crystal  symmetry  system  method  result  observed
Y3AsS2  #71  wavelength: 633, thickness: 200  GGA-PBEsol  smallest eigenvalue of the plasma frequency tensor 5.29 eV; second-largest principal plasma energy ħω_p as a fraction of the largest 0.95; optical transmission window width above the lowest-energy plasmon 0.00 eV; 633 nm reflectivity 15 %; plasmonic quality factor −ε1/ε2 at 633 nm 0.00; CIELAB lightness 46  -
BaLa2ZnO5  I4/mcm  -  HSE  calculated band gap 4.66 eV  optical gap = 4.7 eV (roughly, from a Tauc plot for an indirect gap, at an unstated temperature, by diffuse reflectance, on a powder)
MgCuIn  #62  -  LDA  ρ 6.37 g/cm³; N(EF) 0.22 per eV per atom  -
K3P4F3  P2/m  -  r²SCAN+rVV10  formation energy from the elements -1.71 eV/atom  -
Sr3BiN  #221  -  HSE  calculated min. direct gap 0.94 eV; ρ 5.68 g/cm³; energy above the lowest-energy combination of other phases -153 meV per atom  band gap = 0.89 eV (powder, diffuse reflectance)
SrTc2P2  I4/mmm  -  r²SCAN  magnetic moment 0.16 μB/atom  -
BaPt2Sb2  C2/m  -  r²SCAN  volume per atom 24.4 Å^3/atom  -
RbCl4  #141  -  r²SCAN+rVV10  ρ 2.59 g/cm³; energy above the lowest-energy combination of other phases 252 meV per atom; E_coh per atom 2.04 eV/atom; N(EF) 0.33 per eV per atom  -
NaMg3Tl3Pb  #166  -  r²SCAN  ρ 7.72 g/cm³; E_coh per atom 1.99 eV/atom; N(EF) 0.392 per eV per atom  -
TiGe2TeF6  #38  -  HSE  calculated band gap 1.49 eV  -
Pt2CdZn  #123  -  r²SCAN  formation energy from the elements -0.46 eV/atom  -
BaHgGeS4  #40  -  r²SCAN+rVV10  volume per atom 26.5 Å^3/atom  -